formula & symmetry & system & method & remark & result & experiment \\
\hline
CuCdAlTe3 & Cm & neutral Te vacancy & r²SCAN+rVV10 & - & M$_{tot}$(with vacancy) − M$_{tot}$(pristine) 0.00 μ_B & - \\
DyFeO$_{3}$ orthoferrite & - & - & r²SCAN+U & 4f levels left out & theoretical band gap E$_{g}$ 2.69 eV & DyFeO3 (Pnma): band gap 2.1 eV (nanostructure) \\